Q: What does PBEsol give for rutile SnO2 in P42/mnm (-1% biaxial strain in the (001) plane)?
A: The lattice constant a is 4.714 Å, the unit-cell edge length c is 3.230 Å, the theoretical density is 6.973 g/cm3, the average nearest-neighbor distance is 2.043 Å, the shortest O–neighbor distance in the first coordination shell is 2.043 Å and the maximum distance from O to its first-shell neighbors is 2.067 Å.
When unstrained SnO2 (cassiterite, P42/mnm) is measured, the density is 6.99 g/cm³ (gem-quality mineral). When unstrained SnO2 (rutile, P42/mnm) is measured, a = 4.737, c = 3.186 Å (low temperature).

Task: estimate the GFN1-xTB (tight binding) result for wurtzite SiGe in P63mc (+2% uniaxial strain along [1-100]).
Answer: volume 23 Å³ per atom

Q: What does WC give for gamma-TiH in P4$_{2}$/mmc (+2.4% biaxial strain in the (001) plane, other dimensions held) (remark: without LO-TO splitting)?
A: The highest Γ-point phonon frequency is 1402 cm^-1.

Q: What does rVV10 give for WMoSe$_{2}$Te$_{2}$ in P3m1 (+0.75% biaxial strain in the (0001) plane)?
A: The frequency of the lowest Γ-point optical mode (negative values denote imaginary frequencies) is 14.15 cm^-1.

Q: What does PET-MAD-S 1.6+D3(BJ) (machine-learned potential) give for ordered Cd$_{0.25}$Zn$_{0.75}$S in P3m1 (+1.5% biaxial strain in the (10-10) plane, other dimensions held)?
A: The strain-induced change in total energy is 4.799 meV per atom and the mean in-plane stress σ$_{∥}$ (positive = tensile) is 2.406 GPa.

Q: What does revTPSS give for TiC in P6$_{3}$mc?
A: The DOS within ~0.2 eV of E$_{F}$ is 0.126 states/eV per atom.

Task: estimate the r²SCAN result for HfMoO$_{5}$ in Cm (Cm order with 71% unlike pairs).
Answer: heat of formation -2.7 eV per atom

Q: What does PBEsol give for Sc$_{2}$GaAlN$_{4}$ in P3m1 (-2% biaxial strain in the (0001) plane)?
A: The strain-induced change in total energy is 8.409 meV per atom and the mean in-plane stress σ$_{∥}$ (positive = tensile) is -5.542 GPa.

Q: What does PET-OMAD-S (machine-learned potential) give for YVAl$_{6}$ in Cmcm (Amm2 order with 100% unlike pairs)?
A: The bulk modulus B is 90 GPa.

Task: estimate the PBEsol result for InBSF4 in F-43m.
Answer: heat of formation -1.9 eV per atom

Q: What does PET-OMat-S (machine-learned potential) give for In$_{3}$AlP$_{2}$As$_{2}$ in Pmm2 (+1.5% biaxial strain in the (001) plane)?
A: The volume is 27 Å³ per atom.

Task: estimate the PBEsol result for YSc$_{2}$Ga$_{2}$N$_{5}$ in R$\bar{3}$m.
Answer: directional harmonic mean hole mass ⟨1/m$_{h}$*⟩⁻¹ 0.648 m₀

Q: What does PBE give for YScGaN$_{3}$ in P3m1?
A: The Debye temperature derived from elastic moduli is 492.9 K.

Q: What does PBEsol give for ZnSiP$_{2}$ in R3m?
A: The calculated electronic band gap is 0.0 eV.
Experimentally, ZnSiP2 (chalcopyrite, I-42d) has a band gap of 2.07 eV.

Q: What does PBEsol give for Na2AuNbO4 in P-6m2?
A: The heat of formation is -1.6 eV per atom.

Task: estimate the r2SCAN+D3(BJ) result for sulvanite-type Cu$_{3}$TaSe$_{4}$.
Answer: frequency of the lowest Γ-point optical mode (negative values denote imaginary frequencies) 73.95 cm^-1, average high-frequency dielectric constant 6.831, orientationally averaged refractive index in the long-wavelength limit 2.614 and linear birefringence (e-ray index minus o-ray index) 0.000

Q: What does PBE give for LiInTe$_{2}$ in R$\bar{3}$m (remark: doubtful)?
A: The DOS within ~0.2 eV of E$_{F}$ is 0.208 states/eV per atom.

Q: What does RPBE give for Mg$_{3}$Li$_{2}$Au in P$\bar{3}$m1 (+1.5% biaxial strain in the (10-10) plane)?
A: The DOS within ~0.2 eV of E$_{F}$ is 0.351 states/eV per atom, the strain-induced change in total energy is 2.445 meV per atom and the mean in-plane stress σ$_{∥}$ (positive = tensile) is 1.233 GPa.

Task: estimate the PET-OMAD-S (machine-learned potential) result for willemite-II Si3N4 in I-43d (+2% biaxial strain in the (001) plane).
Answer: volume 10 Å³ per atom
Experiment gives unstrained Si3N4 (P63/m) a volume of 10.40 Å³/atom (295 K, diffraction).

Q: What does PBEsol give for Ti2CO in R-3m (+2% biaxial strain in the (11-20) plane, other dimensions held)?
A: The DOS within ~0.2 eV of E$_{F}$ is 0.434 states/eV per atom and the mean in-plane stress σ$_{∥}$ (positive = tensile) is 10.43 GPa.

Q: What does PBE give for ordered Mg$_{0.5}$Cd$_{0.5}$S in R3m (+2% biaxial strain in the (0001) plane)?
A: The directional harmonic mean hole mass ⟨1/m$_{h}$*⟩⁻¹ is 0.456 m₀, the strain-induced change in total energy is 5.766 meV per atom and the mean in-plane stress σ$_{∥}$ (positive = tensile) is 1.918 GPa.

Q: What does BLYP give for PtPdNi$_{2}$ in C2/m (-2% uniaxial strain along [100])?
A: The DOS within ~0.2 eV of E$_{F}$ is 1.517 states/eV per atom, the Fermi-surface average of v$_{F}$ is 2.389 10⁵ m/s, the spin polarization near the Fermi level is -74.60 %, the highest spin magnetic moment among all atomic sites is 0.820 μB, the strain-induced change in total energy is 3.401 meV per atom and the σ (uniaxial, tension positive) is -3.921 GPa.

Q: What does r2SCAN+rVV10 give for beta-Nb$_{2}$N in P$\bar{3}$1m?
A: The DOS within ~0.2 eV of E$_{F}$ is 0.363 states/eV per atom.

Q: What does PBE give for CsRbClI in R3m?
A: The volume is 48 Å³ per atom.

Task: estimate the r²SCAN result for delafossite CuAlO$_{2}$ in R$\bar{3}$m (-1.6% biaxial strain in the (0001) plane) (remark: doubtful).
Answer: directional harmonic mean hole mass ⟨1/m$_{h}$*⟩⁻¹ 1.959 m₀
Measurements on unstrained CuAlO2 (delafossite 3R, R-3m) find a hole mass of 0.9 m_e (single crystal, in the basal plane, 300 K, ARPES).

Q: What does MACE-MPA-0 (machine-learned potential) give for ThPdSn in F$\bar{4}$3m?
A: The volume is 26 Å³ per atom.

Q: What does PET-MAD-S 1.6 (machine-learned potential) give for MgBa6Sc in P-6m2?
A: The volume is 49 Å³ per atom.

Q: What does PBE+D3(BJ) give for WMo$_{2}$S$_{6}$ in P3m1?
A: The calculated direct band gap is 1.562 eV.

Q: What does WC give for InSb (remark: doubtful: it includes the strain energy of another functional's geometry)?
A: The energy relative to wurtzite is -11.59 meV per atom.

Task: estimate the PBEsol result for K$_{2}$PdBr$_{4}$ in P4/mmm (on the lattice of K2PdCl4) (remark: doubtful).
Answer: average high-frequency dielectric constant 3.682 and orientationally averaged refractive index in the long-wavelength limit 1.919

Task: estimate the PBEsol result for BiRuAl$_{2}$O$_{6}$ in R3.
Answer: magnetic moment 0.1 μ_B/atom

Task: estimate the revPBE+U+D4 result for Mg2ZnO3 in P-3m1 (remark: doubtful).
Answer: directional harmonic mean hole mass ⟨1/m$_{h}$*⟩⁻¹ 1.723 m₀